First-principles data

1. W2SSe3 (P3m1), neutral W vacancy (V_W) (next to 6 Se), 24-atom cell, chemical potentials of the pure elements: rVV10 formation energy E_f 4.09 eV
2. Sr2HfRuO6 (I4/m), Pb substituting for Sr, 1 in 6: r2SCAN meta-GGA (remark: doubtful: it includes the strain energy of another functional's geometry) substitutional energy 4.52 eV
3. In2B (Pnnm), (001) surface, 7.6 Å film: DFT (PBE) electronic DOS in a window of about ±0.2 eV centered on the Fermi energy 0.284 states/eV per atom
4. SnGeSSe (Pm), neutral S vacancy (next to 3 Ge), 32-atom cell, from the pure elements: rev-vdW-DF2 formation energy E_f 2.44 eV
5. Ag4SO (P-43m), substitutional F impurity at the O site (F_O), 1 of 4 replaced: DFT (PBEsol) calculated widest band gap in the vicinity of the Fermi level 0.239 eV, calculated energy separation between the highest filled and lowest empty states 0.000 eV
6. sellaite (MgF2), (100) slab, 6.9 Å slab: DFT (PBEsol) mean NN distance 1.939 Å, film thickness (nucleus to nucleus) 6.580 Å, min. internuclear distance 1.905 Å
7. Ti2Pt3Se10 (P-3m1), neutral Ti vacancy, 45-atom cell, from the pure elements: PET-MAD-S 1.6 (machine-learned potential) (remark: doubtful: it includes the strain energy of another functional's geometry) formation energy E_f 6.06 eV
8. HfMoN2 (P-6m2), neutral N vacancy (V_N) (next to 3 Hf and 2 Mo), simulation box of 32 atoms: DFT (PBEsol) mean outward NN displacement Δr around the defect -0.055 Å, largest displacement of a host atom 0.113 Å
9. Sc2InGaO6 (R3): DFT (PBEsol) (remark: doubtful) orientationally averaged effective hole mass (harmonic average) 1.477 m₀
10. (101)-oriented SnSi2 surface (I4_1/amd), hydrogen-terminated film, 8.0 Å thick: AM05 ionization potential (IP) 4.30 eV
11. NiZnSn2 (P-3m1): DFT-LDA calculated bandgap energy 0.00 eV
12. In2AlP2As (P3m1), neutral P-on-In antisite (next to 3 As and 1 P), 24-atom cell, from the pure elements: DFT (PBEsol) (remark: doubtful: it includes the strain energy of another functional's geometry) formation energy E_f 1.86 eV
13. TaAsP (P2/m), (001) surface, 20.0 Å film: SevenNet-l3i5 (machine-learned potential) γ_surf 1.94 J/m^2
14. NaYS2 (R-3m), (11-20) surface, 7.9 Å film: r2SCAN meta-GGA mean NN distance 2.662 Å, film thickness (nucleus to nucleus) 6.051 Å, min. internuclear distance 2.592 Å
15. (11-20)-oriented SnSi3 surface (P3m1), hydrogen-terminated film, 8.0 Å thick: DFT (PBEsol) electron affinity 3.24 eV
16. Ni, (111) film, about 14 Å thick, with Fe for the outermost Ni: DFT-LDA mean NN distance 2.419 Å, height difference Δz between the highest and lowest atoms 11.91 Å, dNN between a substituted site and the rest of the film 2.416 Å
17. GeSb2Te4 (R-3m): DFT (PBEsol) cell volume per atom 28.8 Å³ per atom
18. (100)-oriented ZrGa3 surface (I4/mmm), 9.7 Å slab: r2SCAN+rVV10 E_vac − EF 4.34 eV
19. (10-10)-oriented hexagonal CdS surface, 10.7 Å slab: PBE+D3(BJ) γ_surf 0.51 J/m^2
20. MgZnAl4O8 (F-43m): DFT (PBE) (remark: doubtful: it includes the strain energy of another functional's geometry) formation energy referenced to the Fd-3m phases of MgAl2O4 and ZnAl2O4 -1.749 meV/atom
21. (11-20)-oriented AuPdSn2 surface (P-3m1), 6.3 Å slab: DFT (PBE) electronic DOS in a window of about ±0.2 eV centered on the Fermi energy 0.510 states/eV per atom
22. rock-salt HfN (Fm-3m): DFT-LDA cell volume per atom 11.1 Å³ per atom [experimental value: volume = 11.53 Å³/atom (diffraction)]
23. (010)-oriented α-V2O5 surface, 17.5 Å slab: r2SCAN meta-GGA electron affinity 5.65 eV [experimental value: V2O5 (Pmmn): electron affinity = 6.46 eV]
24. NbMoN2 (P-6m2), neutral Nb vacancy (V_Nb), 36-atom cell, chemical potentials of the pure elements: SevenNet-l3i5 (machine-learned potential) formation energy E_f 0.14 eV